First-principles data

formula & symmetry & system & theory & remark & result & expt. \\
\hline
SnSi3 & Cmcm & on the lattice of GeSi3 & PET-OMat-S (machine-learned potential) & - & VRH shear modulus G 40.52 GPa; VRH Young's modulus 108.6 GPa; Poisson's ratio ν$_H$ in the Hill approximation 0.341; aggregate compressional wave velocity V$_P$ 6.483 km/s; isotropic aggregate V$_S$ 3.188 km/s; Debye temperature from elastic constants 385.4 K & - \\
SiC & Imm2 & - & PBE & - & volume per atom 11.4 Å^3/atom & SiC (R3m): volume = 10.33 Å³/atom (diffraction) \\
SnGe3Te4 & Cm & - & BLYP & doubtful: it includes the strain energy of another functional's geometry & E$_{form}$ -0.01 eV per atom & - \\
ordered Si$_{0.125}$Ge$_{0.875}$ & Amm2, no. 38 & - & PBEsol & - & volume per atom 23.9 Å^3/atom & - \\